Computed values

Cs2NaTbCl6 in Fm-3m, Br substituting for Cl, 1 in 18 | r2SCAN (remark: doubtful: it includes the strain energy of another functional's geometry) | substitution energy 0.44 eV
TiZrSrBaO$_{6}$ in F$\bar{4}$3m, No. 216 | PBEsol | electron effective mass 0.58 m_e
Pt13Ag3 in Amm2, neutral Pt-on-Ag antisite (next to 2 Ag and 10 Pt), 32-atom cell | r2SCAN | mean outward shift of the defect site's first shell of neighbours -0.010 Å | largest shift of a host atom 0.056 Å
ZrNi2Si2 in I4/mmm, Cd substituting for Zr, 1 in 5 | r2SCAN+SOC | density of states within about 0.4 eV of the Fermi level 0.520 states/eV per atom
Cu$_{7}$LaO$_{12}$ in Im$\bar{3}$, No. 204 | r2SCAN+D3(BJ) | density of states within about 0.4 eV of the Fermi level 0.371 states/eV per atom
MnInI$_{3}$, (110) surface slab, ~8 Å thick, indexed on the ordered crystal's axes, outermost I replaced by Br | HSE06 | magnetic moment 1.00 μB/atom
BiMgRb in P4/nmm, No. 129, (100) facet, 9.9 Å thick layer | HISS | calculated smallest direct gap 1.130 eV
TcTl$_{2}$Cl$_{6}$ in Fm$\bar{3}$m, No. 225, neutral Tl antisite on the Tc site, 36-atom supercell | r2SCAN | density of states within about 0.4 eV of the Fermi level 0.652 states/eV per atom
GaGeSe in R-3m, neutral Ga-on-Ge antisite, 24-atom cell | HSE06+D3(BJ) | calculated widest gap near the Fermi level 0.553 eV | calculated gap between filled and empty levels 0.000 eV
YScCSe in P63mc, (11-20) surface, 7.2 Å film | PET-OMat-S (machine-learned potential) | surface energy 1.15 J/m2
Co2Ni2Cu in P-3m1, (10-10) surface, 8.5 Å film | PBEsol | mean distance to the nearest neighbour 2.376 Å | distance between the film's outermost nuclei 7.544 Å | shortest distance between two atoms 2.295 Å
AlGa$_{2}$N$_{3}$ in C222$_{1}$, No. 20, neutral Ga antisite on the Al site, 48-atom supercell | HSE06 | calculated widest gap near the Fermi level 3.732 eV | calculated gap between filled and empty levels 3.732 eV [experiment: AlGa2N3 (alloy, P63mc): band gap = 4.09 eV (film, photoluminescence peak)]
TiZrMg$_{2}$O$_{6}$ in R3, No. 146 | r2SCAN | median energy of the optical transitions 7.729 eV | energy of mixing from MgTiO3 and MgZrO3 in the R3c structure 13.32 meV/atom
Sc2TaV5Ru8 in I4/mmm | PBEsol | volume 14.0 Å³/atom
RhLaPF in P4/nmm, No. 129, neutral P antisite on the Rh site, 32-atom supercell, elemental reference states | PET-MAD-S 1.6 (machine-learned potential) | formation energy 2.91 eV
InCu$_{2}$ScO$_{4}$ in R$\bar{3}$m, No. 166, neutral native O interstitial, 32-atom supercell | PBEsol (remark: doubtful: the moment doesn't fit the electron count, so bands are partly filled on this k-mesh) | net spin moment of the cell 0.876 μB | largest spin moment on one atom 0.175 μB
V$_{2}$NiSe$_{4}$, (010) surface slab, ~8 Å thick, outermost Se replaced by S | PBEsol | work function 5.03 eV
Sc4Zn3Al in R-3m, neutral Zn-on-Sc antisite (8-fold site), 32-atom cell, from the pure elements | vdW-DF3-opt1 (remark: doubtful: it includes the strain energy of another functional's geometry) | formation energy 1.00 eV
CoCsF$_{3}$ in P6$_{3}$/mmc, No. 194, (11$\bar{2}$0) facet, 12.5 Å thick layer | HSE06 (remark: doubtful: the run may have ended in a false, metastable or unconverged electronic or spin state) | calculated band gap 4.12 eV
PdPtTeSe$_{3}$ in Pc, No. 7, (010) facet, 12.0 Å thick layer | MGGAC | work function 4.93 eV
SnGeTe$_{2}$ in Pmc2$_{1}$, No. 26, freestanding sheet, 3-layer slab | rVV10 | calculated band gap 0.42 eV
YAgOSe in R-3m, (11-20) surface, 7.9 Å film | PBEsol | ionization potential 5.03 eV
NbLa$_{3}$O$_{7}$ in Cmcm, No. 63, neutral Nb vacancy, 44-atom supercell | r2SCAN0 (remark: doubtful) | calculated widest gap near the Fermi level 2.017 eV [experiment: undoped NbLa3O7 (phase not stated): band gap = 3.9 eV (powder)]
Cd$_{4}$MgS$_{5}$ in I$\bar{4}$m2, No. 119, (100) facet, 8.2 Å thick layer | PBEsol | surface energy 0.46 J/m2
Mo$_{3}$S$_{3}$Se$_{2}$Te in P3m1, No. 156, neutral Mo vacancy (next to 6 S), 36-atom supercell | r2SCANh (remark: doubtful: the moment doesn't fit the electron count, so bands are partly filled on this k-mesh) | net spin moment of the cell 1 μB | largest spin moment on one atom 0.283 μB
Ti$_{2}$LaSrO$_{6}$ in I$\bar{4}$2m, No. 121, neutral La antisite on the Ti site, 40-atom supercell | r2SCAN | mean outward shift of the defect site's first shell of neighbours 0.215 Å | largest shift of a host atom 0.641 Å
Mn$_{2}$Li$_{3}$NaBr$_{4}$Cl$_{4}$ in Pm, No. 6 | PBEsol+DMFT | largest lasting moment of a d shell in the paramagnet 4.872 μB | largest instantaneous moment of a d shell 4.885 μB
InSbSe$_{3}$, Ti atom occupying an In lattice site in a sheet, on 1 of 4 sublattice sites | r2SCAN (remark: doubtful) | electron affinity 4.92 eV
CaMg6Cu6 in P6/mmm, neutral Ca-on-Mg antisite (14-fold site), 39-atom cell | r2SCAN | density of states within about 0.4 eV of the Fermi level 0.396 states/eV per atom
TiHfMgO$_{5}$ in Cmc2$_{1}$, No. 36 | DD-RSH-CAM | onset of strong absorption (10 per μm) 6.938 eV | reflectance at 589 nm 9.061 % | refractive index at 589 nm 1.861 | extinction coefficient at 589 nm 0.000 | refractive index at 193 nm 2.306 | extinction coefficient at 193 nm 0.000
calciotantite (Ta$_{4}$CaO$_{11}$), Hf atom occupying a Ta lattice site (site 2 of 2), on 1 of 8 sublattice sites | r2SCAN | substitution energy 1.11 eV
InRhO3 in Pnma, (100) surface, 10.8 Å film | PBEsol | surface energy 1.57 J/m2